Relaxed structures from a DFT study of Be on Bi's site in Bi2Te3 (R-3m)

They can include metastable forms and reference structures, such as a clean host or a free molecule. Learned potentials proposed many of the starting structures, and made any amorphous part.

A periodic cell (BeBi19Te30, charge -1), relaxed in r2SCAN+rVV10 with forces of up to 0.17 eV/Å left:
50
Lattice="-10.9873 3.8061 0 -2.1975 6.3435 -10.4599 -2.1975 -8.8809 -10.4599" pbc="T T T"
Bi -8.734 0.025 -18.914
Bi -13.185 -0.017 -18.847
Te -13.187 2.541 -17.161
Te -10.978 -1.281 -17.131
Te -6.61 -1.311 -17.13
Te -13.166 -2.507 -14.258
Te -8.765 -2.49 -14.27
Te -4.378 -2.475 -14.306
Te -11.001 1.338 -14.273
Te -6.583 1.346 -14.28
Te -13.173 5.158 -14.262
Bi -13.17 0.029 -12.571
Bi -10.966 -3.789 -12.515
Bi -6.566 -3.771 -12.513
Bi -8.756 0.014 -12.495
Bi -4.399 0.033 -12.543
Bi -11.042 3.81 -12.481
Bi -6.617 3.856 -12.528
Bi -13.181 7.651 -12.494
Te -6.606 -1.247 -10.557
Te -13.18 -5.054 -10.45
Te -8.781 -5.071 -10.475
Te -10.994 -1.257 -10.486
Te -8.797 2.548 -10.456
Te -4.4 2.535 -10.473
Te -13.178 2.575 -10.532
Te -6.587 6.354 -10.452
Te -10.968 6.356 -10.442
Te -4.41 -4.739 -10.258
Bi -8.744 -2.539 -8.464
Bi -6.605 1.148 -8.455
Bi -2.228 1.145 -8.48
Bi -11.069 1.266 -8.458
Bi -2.233 -6.322 -8.435
Bi -4.387 5.026 -8.384
Bi -8.775 5.06 -8.38
Be -4.421 -2.832 -7.664
Te -4.414 -0.441 -6.96
Te -6.493 -3.793 -6.772
Te -2.362 -3.781 -6.747
Te -8.848 -0.041 -6.7
Te -6.587 3.705 -6.663
Te -2.216 3.715 -6.679
Te -11.017 3.753 -6.68
Te -6.567 -1.205 -3.819
Te -8.764 2.58 -3.803
Te -4.346 2.566 -3.81
Te -2.181 -1.137 -3.738
Bi -6.571 1.271 -2.069
Bi -2.182 1.372 -1.982

A periodic cell (BeBi19Te30, charge +1), relaxed in r2SCAN+rVV10:
50
Lattice="-10.9873 3.8061 0 -2.1975 6.3435 -10.4599 -2.1975 -8.8809 -10.4599" pbc="T T T"
Bi -8.797 -0.057 -18.913
Bi -13.111 0.06 -18.853
Te -11.007 -1.301 -17.13
Te -6.597 -1.335 -17.147
Te -13.124 2.534 -17.118
Te -13.154 -2.516 -14.278
Te -8.741 -2.483 -14.268
Te -4.355 -2.483 -14.29
Te -10.984 1.32 -14.252
Te -6.581 1.321 -14.301
Te -8.855 5.034 -14.219
Te -13.136 5.122 -14.241
Bi -10.967 -3.81 -12.564
Bi -4.368 0.044 -12.568
Bi -8.767 0.021 -12.515
Bi -13.143 0.051 -12.523
Bi -6.632 3.778 -12.494
Bi -13.191 7.58 -12.463
Bi -6.57 -3.56 -12.395
Bi -11.107 3.747 -12.395
Te -6.54 -1.296 -10.556
Te -2.22 -8.849 -10.499
Te -8.75 -5.06 -10.494
Te -10.971 -1.283 -10.482
Te -2.265 -1.262 -10.469
Te -4.428 2.499 -10.45
Te -6.602 6.32 -10.481
Te -8.759 2.479 -10.402
Te -11.004 6.35 -10.434
Te -4.385 -4.875 -10.283
Bi -8.716 -2.56 -8.497
Bi -11.091 1.248 -8.484
Bi -4.382 5.08 -8.464
Bi -2.148 -6.383 -8.412
Bi -8.835 5.085 -8.422
Bi -2.185 1.322 -8.336
Bi -6.632 1.378 -8.207
Be -4.396 -3.803 -8.118
Te -6.421 -3.805 -6.829
Te -2.411 -3.783 -6.786
Te -8.857 -0.047 -6.691
Te -11.003 3.741 -6.674
Te -2.148 3.849 -6.706
Te -6.662 3.856 -6.629
Te -4.407 0.345 -6.167
Te -4.388 2.278 -4.172
Te -2.156 -1.261 -3.771
Te -8.817 2.539 -3.811
Bi -6.648 1.161 -2.126
Bi -2.147 1.197 -2.127

A periodic cell (BeBi19Te30, atomic moments summing to 0.6 μB), relaxed in r2SCAN+rVV10:
50
Lattice="-10.9873 3.8061 0 -2.1975 6.3435 -10.4599 -2.1975 -8.8809 -10.4599" pbc="T T T"
Bi -8.806 -0.06 -18.905
Bi -13.16 0.03 -18.871
Te -11.011 -1.311 -17.139
Te -6.609 -1.336 -17.142
Te -13.132 2.526 -17.133
Te -13.162 -2.496 -14.272
Te -8.754 -2.496 -14.274
Te -4.356 -2.484 -14.285
Te -6.578 1.314 -14.282
Te -10.97 1.323 -14.238
Te -13.157 5.127 -14.232
Te -8.811 5.096 -14.243
Bi -10.985 -3.807 -12.554
Bi -6.588 -3.705 -12.494
Bi -8.732 -0.006 -12.474
Bi -4.382 0.018 -12.536
Bi -13.132 0.068 -12.52
Bi -6.63 3.798 -12.515
Bi -13.189 7.591 -12.475
Bi -11.058 3.778 -12.405
Te -2.21 -8.855 -10.476
Te -8.767 -5.058 -10.485
Te -10.973 -1.28 -10.47
Te -6.55 -1.304 -10.541
Te -2.229 -1.246 -10.476
Te -4.419 2.516 -10.454
Te -6.601 6.329 -10.479
Te -10.998 6.362 -10.453
Te -8.773 2.504 -10.432
Te -4.395 -4.846 -10.274
Bi -8.701 -2.551 -8.491
Bi -11.07 1.244 -8.479
Bi -2.159 -6.392 -8.409
Bi -8.831 5.062 -8.429
Bi -4.392 5.055 -8.448
Bi -2.242 1.261 -8.322
Bi -6.565 1.277 -8.242
Be -4.406 -3.759 -8.117
Te -6.427 -3.814 -6.816
Te -2.412 -3.776 -6.797
Te -8.843 -0.051 -6.681
Te -11.012 3.742 -6.671
Te -2.183 3.82 -6.684
Te -6.643 3.802 -6.65
Te -4.4 0.198 -6.361
Te -4.378 2.491 -3.947
Te -2.177 -1.213 -3.787
Te -8.797 2.557 -3.814
Bi -6.613 1.228 -2.102
Bi -2.195 1.261 -2.129

A periodic cell (BeBi19Te30, charge +1), relaxed in r2SCAN+rVV10 with forces of up to 0.10 eV/Å left:
50
Lattice="-10.9873 3.8061 0 -2.1975 6.3435 -10.4599 -2.1975 -8.8809 -10.4599" pbc="T T T"
Bi -13.097 0.082 -18.854
Bi -8.698 0.102 -18.937
Te -6.584 -1.266 -17.161
Te -10.948 -1.209 -17.145
Te -13.104 2.564 -17.145
Te -13.169 -2.48 -14.302
Te -8.763 -2.456 -14.303
Te -4.367 -2.444 -14.309
Te -11.005 1.344 -14.287
Te -6.563 1.344 -14.27
Te -8.891 4.981 -14.157
Te -13.148 5.112 -14.242
Bi -10.955 -3.774 -12.558
Bi -13.175 0.023 -12.563
Bi -8.782 0.042 -12.539
Bi -4.38 0.047 -12.533
Bi -11.049 3.767 -12.485
Bi -13.191 7.59 -12.468
Bi -6.567 -3.553 -12.446
Bi -6.588 3.775 -12.422
Te -6.615 -1.253 -10.636
Te -8.757 -5.048 -10.533
Te -4.361 -5.028 -10.477
Te -10.985 -1.247 -10.522
Te -8.745 2.512 -10.391
Te -4.415 2.509 -10.421
Te -11.043 6.318 -10.397
Te -6.603 6.382 -10.446
Te -2.666 -1.477 -10.053
Be -3.974 -3.248 -8.715
Bi -8.655 -2.5 -8.494
Bi -2.119 -6.365 -8.446
Bi -11.079 1.273 -8.44
Bi -8.814 5.135 -8.403
Bi -4.362 5.127 -8.439
Bi -2.201 1.304 -8.264
Bi -6.619 1.396 -8.207
Te -6.041 -3.448 -7.208
Te -2.373 -3.796 -6.883
Te -8.837 -0.039 -6.672
Te -2.144 3.887 -6.684
Te -10.988 3.763 -6.634
Te -6.642 3.868 -6.622
Te -4.434 0.342 -6.128
Te -4.422 2.265 -4.113
Te -2.158 -1.315 -3.792
Te -8.812 2.545 -3.797
Bi -6.671 1.193 -2.056
Bi -2.132 1.182 -2.122
Te -10.997 3.824 -0.056

A periodic cell (BeBi19Te30, atomic moments summing to 0.6 μB), relaxed in r2SCAN+rVV10 with forces of up to 0.11 eV/Å left:
50
Lattice="-10.9873 3.8061 0 -2.1975 6.3435 -10.4599 -2.1975 -8.8809 -10.4599" pbc="T T T"
Bi -13.143 0.023 -18.864
Bi -8.707 0.072 -18.909
Te -13.107 2.53 -17.151
Te -6.588 -1.289 -17.148
Te -10.956 -1.239 -17.143
Te -13.172 -2.479 -14.285
Te -8.769 -2.495 -14.293
Te -4.37 -2.471 -14.291
Te -10.991 1.336 -14.26
Te -6.563 1.317 -14.248
Te -8.839 5.041 -14.184
Te -13.168 5.106 -14.236
Bi -10.973 -3.793 -12.54
Bi -6.577 -3.727 -12.519
Bi -13.163 0.029 -12.544
Bi -8.745 -0.007 -12.498
Bi -4.395 0.004 -12.5
Bi -10.993 3.797 -12.498
Bi -13.192 7.582 -12.478
Bi -6.589 3.783 -12.438
Te -6.617 -1.268 -10.601
Te -8.772 -5.058 -10.505
Te -4.368 -5.033 -10.455
Te -10.983 -1.265 -10.502
Te -8.775 2.529 -10.421
Te -4.41 2.512 -10.419
Te -11.041 6.311 -10.414
Te -6.605 6.365 -10.44
Te -2.66 -1.504 -10.056
Be -3.982 -3.263 -8.7
Bi -8.641 -2.508 -8.486
Bi -2.115 -6.406 -8.435
Bi -11.068 1.248 -8.431
Bi -8.818 5.087 -8.41
Bi -4.373 5.078 -8.416
Bi -2.262 1.218 -8.257
Bi -6.565 1.283 -8.242
Te -6.041 -3.478 -7.191
Te -2.375 -3.82 -6.884
Te -8.832 -0.055 -6.662
Te -2.179 3.838 -6.658
Te -11.006 3.744 -6.628
Te -6.63 3.797 -6.64
Te -4.437 0.174 -6.329
Te -4.401 2.471 -3.903
Te -2.184 -1.282 -3.808
Te -8.796 2.547 -3.789
Bi -2.177 1.227 -2.123
Bi -6.62 1.257 -2.03
Te -0.006 -0.009 -0.031

A periodic cell (BeBi19Te30, charge -1), relaxed in r2SCAN+rVV10:
50
Lattice="-10.9873 3.8061 0 -2.1975 6.3435 -10.4599 -2.1975 -8.8809 -10.4599" pbc="T T T"
Bi -13.192 -0.008 -18.86
Bi -8.745 0.009 -18.943
Te -13.21 2.539 -17.187
Te -10.98 -1.274 -17.137
Te -6.632 -1.319 -17.146
Te -13.176 -2.492 -14.288
Te -8.782 -2.481 -14.28
Te -4.383 -2.472 -14.311
Te -6.601 1.316 -14.276
Te -8.804 5.125 -14.255
Te -10.998 1.328 -14.229
Te -13.167 5.126 -14.223
Bi -13.18 0.021 -12.585
Bi -6.603 3.839 -12.562
Bi -10.992 -3.782 -12.535
Bi -6.583 -3.783 -12.542
Bi -8.756 -0.008 -12.482
Bi -4.416 0.013 -12.524
Bi -13.225 7.641 -12.532
Bi -11.056 3.799 -12.443
Te -2.213 -8.866 -10.454
Te -8.798 -5.063 -10.485
Te -4.426 -5.022 -10.499
Te -11.013 -1.262 -10.485
Te -6.598 -1.269 -10.534
Te -2.223 -1.239 -10.505
Te -4.423 2.522 -10.469
Te -6.611 6.349 -10.456
Te -8.796 2.536 -10.427
Te -11.001 6.349 -10.434
Bi -2.254 -6.342 -8.458
Bi -8.745 -2.522 -8.47
Bi -2.23 1.171 -8.451
Bi -6.625 1.165 -8.422
Bi -11.08 1.277 -8.446
Bi -4.407 5.026 -8.399
Bi -8.806 5.064 -8.391
Be -4.425 -2.6 -7.224
Te -6.485 -3.772 -6.785
Te -2.372 -3.786 -6.743
Te -4.431 -0.229 -6.72
Te -8.87 -0.05 -6.689
Te -11.034 3.747 -6.669
Te -6.619 3.707 -6.676
Te -2.226 3.732 -6.681
Te -2.195 -1.215 -3.799
Te -8.79 2.584 -3.814
Te -4.371 2.578 -3.82
Bi -6.595 1.276 -2.087
Bi -2.201 1.393 -1.994

A periodic cell (BeBi19Te30, charge -1), relaxed in r2SCAN+rVV10:
50
Lattice="-10.9873 3.8061 0 -2.1975 6.3435 -10.4599 -2.1975 -8.8809 -10.4599" pbc="T T T"
Bi -13.216 -0.03 -18.878
Bi -8.752 0.047 -18.896
Te -11.008 -1.298 -17.165
Te -13.224 2.525 -17.172
Te -6.632 -1.318 -17.13
Te -13.18 -2.509 -14.269
Te -8.775 -2.506 -14.267
Te -4.399 -2.478 -14.31
Te -11.053 1.325 -14.306
Te -6.618 1.35 -14.3
Te -13.198 5.163 -14.286
Bi -4.426 0.035 -12.565
Bi -10.993 -3.795 -12.52
Bi -6.589 -3.756 -12.515
Bi -13.193 0.041 -12.55
Bi -8.793 0.019 -12.505
Bi -11.06 3.806 -12.528
Bi -6.673 3.842 -12.528
Bi -13.186 7.641 -12.493
Te -6.656 -1.239 -10.591
Te -13.179 2.587 -10.576
Te -2.229 -8.856 -10.471
Te -8.797 -5.077 -10.48
Te -11.02 -1.261 -10.488
Te -8.835 2.54 -10.485
Te -4.431 2.537 -10.493
Te -10.997 6.352 -10.476
Te -6.605 6.359 -10.48
Te -4.438 -4.471 -10.041
Bi -8.775 -2.568 -8.451
Bi -6.624 1.136 -8.47
Bi -2.277 1.131 -8.493
Bi -11.108 1.252 -8.452
Bi -2.268 -6.29 -8.414
Bi -4.413 5.028 -8.412
Bi -8.791 5.058 -8.409
Be -4.456 -2.976 -7.89
Te -4.453 -0.547 -7.074
Te -6.534 -3.81 -6.735
Te -2.395 -3.776 -6.712
Te -8.868 -0.042 -6.713
Te -6.611 3.702 -6.687
Te -2.25 3.703 -6.704
Te -11.043 3.761 -6.705
Te -6.583 -1.196 -3.847
Te -2.208 -1.165 -3.784
Te -8.785 2.583 -3.816
Te -4.372 2.566 -3.845
Bi -6.59 1.272 -2.09
Bi -2.211 1.276 -2.093

A periodic cell (BeBi37Te57, charge +1), relaxed in r2SCAN+rVV10:
95
Lattice="-4.3949 10.1496 -10.4599 -15.3822 3.8061 0 -4.3949 12.687 10.4599" pbc="T T T"
Bi -17.604 12.704 -8.438
Bi -13.196 12.68 -8.419
Bi -8.789 12.685 -8.447
Te -4.414 7.635 -6.73
Te -15.398 11.439 -6.735
Te -10.983 11.441 -6.728
Te -6.596 11.417 -6.739
Te -17.588 15.224 -6.729
Te -13.227 15.209 -6.732
Te -8.801 15.191 -6.731
Te -10.966 6.345 -3.74
Te -6.566 6.408 -3.676
Te -17.606 10.219 -3.681
Te -13.19 10.196 -3.713
Te -8.775 10.188 -3.679
Te -4.425 10.207 -3.699
Te -15.408 13.997 -3.688
Te -10.956 13.992 -3.721
Te -6.612 13.982 -3.706
Te -13.221 17.746 -3.732
Te -8.793 17.742 -3.691
Te -17.58 17.779 -3.698
Bi -8.74 5.096 -2.051
Bi -13.109 12.763 -2.061
Bi -11.025 16.511 -2.05
Bi -4.385 5.05 -2.03
Bi -10.985 8.893 -2.021
Bi -17.607 12.794 -1.995
Bi -6.596 16.494 -1.985
Bi -19.784 16.551 -2.023
Bi -17.607 20.3 -1.999
Bi -13.234 20.255 -2.046
Bi -8.791 20.27 -1.996
Bi -6.597 8.979 -1.93
Bi -15.382 9.118 -1.923
Bi -8.695 12.678 -1.909
Bi -15.482 16.462 -1.904
Te -11.021 3.821 -0.028
Te -6.605 3.806 0.004
Te -2.18 3.775 -0.02
Te -13.204 7.577 -0.048
Te -8.798 7.612 0.003
Te -15.385 11.385 -0.045
Te -10.983 11.411 0.011
Te -6.557 11.459 0.028
Te -13.209 15.196 0.04
Te -17.653 15.256 0.043
Te -11.034 19.035 0.014
Te -21.997 22.839 0.023
Te -17.57 22.83 0.032
Te -13.176 22.842 -0.036
Te -8.776 15.219 0.089
Te -19.791 19.041 0.059
Te -15.43 19.027 0.09
Te -4.405 7.78 0.153
Bi -15.391 6.329 2.016
Bi -6.649 6.3 2.038
Bi -11.026 6.359 2.026
Bi -17.584 10.063 2.034
Bi -13.163 10.101 2.033
Bi -8.713 10.169 1.954
Bi -15.504 14.051 2.039
Bi -8.866 17.79 2.03
Bi -19.814 21.605 2.024
Bi -15.36 21.59 2.047
Bi -10.992 21.571 2.027
Bi -11.048 13.927 2.065
Bi -13.189 17.76 2.056
Bi -17.597 17.894 2.116
Bi -6.665 14.07 2.16
Be -4.414 8.957 2.255
Te -6.398 8.937 3.6
Te -17.802 12.721 3.571
Te -15.37 8.845 3.729
Te -10.943 8.889 3.692
Te -13.265 12.652 3.697
Te -8.815 12.666 3.749
Te -13.168 20.293 3.745
Te -17.545 20.395 3.749
Te -15.399 16.492 3.766
Te -11.01 16.476 3.755
Te -6.659 16.604 3.763
Te -19.769 16.94 4.219
Te -19.809 18.683 6.386
Te -6.654 11.341 6.745
Te -11.033 11.42 6.74
Te -17.552 15.119 6.745
Te -13.198 15.22 6.738
Te -8.818 15.255 6.747
Te -15.4 11.405 6.767
Bi -6.638 13.831 8.405
Bi -11.01 13.951 8.439
Bi -17.508 17.658 8.373
Bi -15.347 13.933 8.467
Te -4.403 12.687 10.436

A periodic cell (BeBi37Te57, charge -1), relaxed in r2SCAN+rVV10:
95
Lattice="-4.3949 10.1496 -10.4599 -15.3822 3.8061 0 -4.3949 12.687 10.4599" pbc="T T T"
Bi -17.588 12.689 -8.43
Bi -13.191 12.701 -8.421
Bi -8.799 12.667 -8.436
Te -4.396 7.601 -6.714
Te -15.386 11.41 -6.714
Te -10.999 11.415 -6.711
Te -6.597 11.418 -6.715
Te -17.575 15.239 -6.716
Te -8.796 15.226 -6.723
Te -13.155 15.263 -6.733
Te -10.988 6.337 -3.773
Te -6.585 6.333 -3.777
Te -17.58 10.138 -3.779
Te -13.178 10.141 -3.783
Te -4.389 10.149 -3.802
Te -8.789 10.154 -3.779
Te -15.378 13.96 -3.781
Te -10.984 13.955 -3.778
Te -6.598 13.959 -3.775
Te -17.572 17.767 -3.776
Te -13.188 17.758 -3.769
Te -8.786 17.756 -3.76
Bi -8.779 5.077 -2.057
Bi -15.375 8.879 -2.058
Bi -10.975 8.884 -2.059
Bi -6.584 8.885 -2.076
Bi -17.566 12.68 -2.079
Bi -13.161 12.699 -2.083
Bi -19.776 16.495 -2.08
Bi -11.013 16.479 -2.096
Bi -17.582 20.301 -2.05
Bi -13.182 20.26 -2.071
Bi -13.187 5.076 -2.046
Bi -4.39 5.168 -1.977
Bi -8.714 12.645 -1.981
Bi -15.458 16.449 -1.986
Bi -6.598 16.487 -2.044
Bi -8.789 20.298 -2.036
Te -4.397 7.651 -0.05
Te -6.565 11.397 -0.06
Te -17.613 15.202 -0.055
Te -0.004 0.003 0.002
Te -10.986 3.807 -0.009
Te -6.595 3.814 -0.006
Te -2.202 3.815 -0.001
Te -13.188 7.615 -0.016
Te -8.78 7.613 -0.03
Te -15.388 11.417 -0.025
Te -10.979 11.41 -0.01
Te -13.199 15.209 -0.004
Te -8.795 15.206 0.005
Te -19.781 19.014 -0.013
Te -15.397 19.016 0.006
Te -10.988 19.019 0.003
Te -21.978 22.83 -0.001
Te -17.579 22.831 0.003
Te -13.195 22.829 0.003
Bi -15.39 6.362 2.037
Bi -10.969 6.357 2.03
Bi -6.53 6.383 1.993
Bi -17.644 10.189 1.981
Bi -13.194 10.151 2.034
Bi -8.724 10.177 1.989
Bi -11.02 13.939 2.036
Bi -6.607 13.869 1.984
Bi -15.469 13.975 1.984
Bi -17.602 17.667 1.99
Bi -8.783 17.727 2.038
Bi -13.19 17.751 2.03
Bi -19.778 21.54 2.035
Bi -15.409 21.544 2.041
Bi -10.994 21.549 2.023
Be -4.401 10.138 3.146
Te -15.418 8.917 3.729
Te -10.951 8.902 3.721
Te -6.443 8.965 3.655
Te -13.243 12.694 3.73
Te -8.799 12.671 3.741
Te -17.745 12.771 3.656
Te -19.789 16.296 3.65
Te -6.588 16.43 3.732
Te -15.395 16.479 3.739
Te -17.6 20.239 3.735
Te -10.993 16.476 3.755
Te -13.191 20.288 3.754
Te -15.391 11.419 6.701
Te -10.988 11.408 6.689
Te -6.594 11.411 6.703
Te -17.576 15.218 6.706
Te -13.182 15.214 6.694
Te -8.791 15.223 6.697
Te -19.783 19.016 6.693
Bi -15.373 13.955 8.423
Bi -10.957 13.959 8.397
Bi -6.619 13.962 8.395

A periodic cell (BeBi37Te57, charge +1), relaxed in r2SCAN+rVV10:
95
Lattice="-4.3949 10.1496 -10.4599 -15.3822 3.8061 0 -4.3949 12.687 10.4599" pbc="T T T"
Bi -17.597 12.711 -8.417
Bi -13.189 12.694 -8.393
Bi -8.778 12.691 -8.431
Te -4.416 7.648 -6.687
Te -10.984 11.447 -6.689
Te -6.599 11.429 -6.7
Te -15.405 11.457 -6.685
Te -17.593 15.239 -6.692
Te -13.222 15.231 -6.681
Te -8.803 15.205 -6.697
Te -10.965 6.335 -3.772
Te -13.188 10.187 -3.754
Te -10.958 13.977 -3.754
Te -6.572 6.38 -3.724
Te -17.598 10.209 -3.715
Te -8.776 10.172 -3.716
Te -4.419 10.198 -3.734
Te -15.408 13.988 -3.722
Te -6.605 13.964 -3.735
Te -13.211 17.737 -3.734
Te -8.798 17.728 -3.736
Te -17.574 17.768 -3.739
Bi -8.757 5.084 -2.06
Bi -13.125 12.759 -2.074
Bi -11.027 16.495 -2.063
Bi -13.246 20.245 -2.052
Bi -4.396 5.044 -2.046
Bi -10.995 8.885 -2.035
Bi -6.605 8.957 -1.96
Bi -15.386 9.094 -1.953
Bi -17.615 12.795 -2.003
Bi -19.785 16.543 -2.033
Bi -6.609 16.486 -2.006
Bi -17.617 20.294 -2.02
Bi -8.8 20.259 -2.02
Bi -8.705 12.663 -1.923
Bi -15.481 16.463 -1.927
Te -11.015 3.819 -0.026
Te -6.609 3.806 0.006
Te -2.189 3.782 -0.02
Te -13.202 7.585 -0.037
Te -8.8 7.615 0.004
Te -15.378 11.373 -0.049
Te -10.988 11.411 0.013
Te -6.551 11.466 0.027
Te -13.216 15.204 0.037
Te -17.641 15.257 0.032
Te -11.029 19.032 0.016
Te -21.995 22.84 0.023
Te -17.574 22.837 0.032
Te -13.166 22.854 -0.035
Te -8.782 15.216 0.087
Te -19.789 19.048 0.061
Te -15.445 19.016 0.084
Te -4.404 7.771 0.154
Bi -15.386 6.334 2.03
Bi -11.012 6.366 2.049
Bi -17.574 10.071 2.049
Bi -8.703 10.182 1.973
Bi -15.495 14.057 2.047
Bi -8.854 17.798 2.049
Bi -19.807 21.617 2.046
Bi -10.983 21.579 2.041
Bi -6.638 6.309 2.055
Bi -13.151 10.108 2.061
Bi -11.045 13.936 2.081
Bi -13.189 17.774 2.068
Bi -17.607 17.875 2.138
Bi -15.353 21.599 2.062
Bi -6.662 14.069 2.153
Be -4.403 8.963 2.254
Te -6.387 8.96 3.598
Te -17.801 12.731 3.599
Te -10.935 8.896 3.746
Te -13.272 12.665 3.737
Te -15.373 8.853 3.768
Te -8.822 12.684 3.785
Te -15.404 16.503 3.802
Te -11.019 16.493 3.786
Te -6.654 16.602 3.792
Te -13.174 20.313 3.781
Te -17.546 20.397 3.786
Te -19.802 16.899 4.23
Te -19.778 18.722 6.362
Te -6.655 11.332 6.709
Te -15.407 11.396 6.721
Te -11.027 11.406 6.705
Te -17.554 15.121 6.711
Te -13.194 15.207 6.706
Te -8.815 15.243 6.713
Bi -6.627 13.845 8.381
Bi -15.361 13.925 8.449
Bi -11.014 13.942 8.426
Bi -17.517 17.661 8.368
Te -4.405 12.682 10.434

A periodic cell (BeBi19Te30, charge -1), relaxed in r2SCAN+rVV10:
50
Lattice="-10.9873 3.8061 0 -2.1975 6.3435 -10.4599 -2.1975 -8.8809 -10.4599" pbc="T T T"
Bi -13.193 0.039 -18.856
Bi -8.758 0.047 -18.936
Te -6.606 -1.265 -17.161
Te -13.218 2.568 -17.162
Te -10.972 -1.245 -17.141
Te -13.154 -2.479 -14.292
Te -8.746 -2.47 -14.262
Te -4.352 -2.467 -14.273
Te -6.56 1.318 -14.26
Te -10.884 1.302 -14.199
Te -13.186 5.116 -14.24
Bi -6.582 3.867 -12.559
Bi -10.979 -3.776 -12.532
Bi -6.557 -3.767 -12.504
Bi -13.15 0.01 -12.544
Bi -8.746 0.028 -12.51
Bi -4.389 0.021 -12.476
Bi -13.212 7.653 -12.535
Bi -11.013 3.863 -12.421
Te -4.394 -5.084 -10.558
Te -2.202 -8.861 -10.475
Te -8.789 -5.042 -10.485
Te -10.973 -1.259 -10.496
Te -13.143 2.602 -10.52
Te -4.412 2.556 -10.462
Te -10.976 6.378 -10.456
Te -6.59 6.362 -10.474
Te -8.759 2.568 -10.441
Te -6.23 -1.458 -10.175
Bi -2.257 -6.277 -8.49
Bi -2.242 1.207 -8.457
Bi -11.088 1.306 -8.463
Bi -8.739 -2.51 -8.428
Bi -6.609 1.205 -8.385
Bi -8.789 5.084 -8.404
Bi -4.402 5.065 -8.401
Be -4.712 -2.354 -7.869
Te -2.632 -3.581 -7.085
Te -6.474 -3.725 -6.804
Te -4.429 -0.173 -6.733
Te -8.874 -0.021 -6.67
Te -11.022 3.773 -6.682
Te -6.604 3.773 -6.654
Te -2.218 3.765 -6.685
Te -2.17 -1.258 -3.841
Te -6.568 -1.191 -3.822
Te -8.775 2.592 -3.82
Te -4.367 2.618 -3.82
Bi -6.583 1.297 -2.088
Bi -2.198 1.359 -2.034

A periodic cell (BeBi19Te30, charge +1), relaxed in HSE06 with forces of up to 0.15 eV/Å left:
50
Lattice="-10.9873 3.8061 0 -2.1975 6.3435 -10.4599 -2.1975 -8.8809 -10.4599" pbc="T T T"
Bi -8.787 -0.059 -18.922
Bi -13.119 0.055 -18.851
Te -11.002 -1.301 -17.173
Te -6.601 -1.332 -17.171
Te -13.133 2.53 -17.153
Te -4.346 -2.466 -14.256
Te -6.583 1.327 -14.269
Te -13.155 -2.52 -14.246
Te -8.739 -2.475 -14.23
Te -10.996 1.307 -14.2
Te -8.842 5.039 -14.191
Te -13.131 5.122 -14.189
Bi -10.965 -3.81 -12.56
Bi -4.372 0.051 -12.56
Bi -13.152 0.048 -12.509
Bi -8.768 0.03 -12.508
Bi -6.631 3.781 -12.487
Bi -13.205 7.598 -12.467
Bi -6.567 -3.538 -12.384
Bi -11.1 3.746 -12.396
Te -6.558 -1.297 -10.566
Te -2.226 -8.844 -10.5
Te -8.75 -5.06 -10.489
Te -10.969 -1.284 -10.476
Te -2.243 -1.249 -10.48
Te -4.424 2.502 -10.45
Te -6.601 6.324 -10.482
Te -8.761 2.483 -10.405
Te -11.003 6.348 -10.442
Te -4.388 -4.884 -10.283
Bi -8.709 -2.567 -8.493
Bi -11.098 1.25 -8.487
Bi -4.381 5.088 -8.471
Bi -2.157 -6.386 -8.418
Bi -8.821 5.076 -8.422
Bi -2.178 1.329 -8.337
Bi -6.644 1.389 -8.213
Be -4.395 -3.807 -8.134
Te -6.414 -3.824 -6.854
Te -2.413 -3.803 -6.811
Te -8.857 -0.046 -6.72
Te -11 3.751 -6.705
Te -2.166 3.837 -6.728
Te -6.641 3.844 -6.64
Te -4.409 0.378 -6.179
Te -4.386 2.229 -4.178
Te -2.172 -1.246 -3.765
Te -8.816 2.537 -3.788
Bi -6.65 1.155 -2.134
Bi -2.14 1.176 -2.133

A periodic cell (BeBi19Te30, charge -1), relaxed in HSE06:
50
Lattice="-10.9873 3.8061 0 -2.1975 6.3435 -10.4599 -2.1975 -8.8809 -10.4599" pbc="T T T"
Bi -8.74 0.009 -18.951
Bi -13.193 -0.006 -18.869
Te -10.985 -1.269 -17.166
Te -6.627 -1.317 -17.176
Te -13.209 2.547 -17.211
Te -13.175 -2.492 -14.254
Te -8.787 -2.487 -14.252
Te -4.389 -2.478 -14.274
Te -11.002 1.324 -14.207
Te -6.601 1.316 -14.245
Te -13.176 5.122 -14.211
Te -8.798 5.123 -14.229
Bi -13.176 0.027 -12.575
Bi -6.604 3.843 -12.552
Bi -10.991 -3.785 -12.525
Bi -6.588 -3.783 -12.529
Bi -8.75 -0.012 -12.468
Bi -4.415 0.015 -12.512
Bi -13.228 7.636 -12.525
Bi -11.07 3.794 -12.434
Te -2.213 -8.864 -10.456
Te -8.799 -5.063 -10.481
Te -4.426 -5.033 -10.501
Te -11.011 -1.265 -10.483
Te -6.596 -1.27 -10.529
Te -2.225 -1.244 -10.498
Te -4.42 2.524 -10.467
Te -6.609 6.351 -10.458
Te -8.799 2.533 -10.427
Te -10.997 6.345 -10.435
Bi -2.254 -6.339 -8.464
Bi -8.744 -2.518 -8.475
Bi -2.231 1.165 -8.462
Bi -11.083 1.278 -8.458
Bi -6.621 1.163 -8.432
Bi -4.405 5.024 -8.409
Bi -8.8 5.064 -8.404
Be -4.424 -2.594 -7.24
Te -6.481 -3.765 -6.818
Te -2.376 -3.777 -6.776
Te -4.423 -0.224 -6.746
Te -8.866 -0.04 -6.72
Te -6.612 3.714 -6.704
Te -2.225 3.738 -6.713
Te -11.027 3.754 -6.703
Te -2.196 -1.229 -3.767
Te -8.793 2.575 -3.784
Te -4.378 2.577 -3.791
Bi -6.596 1.272 -2.078
Bi -2.206 1.398 -1.982
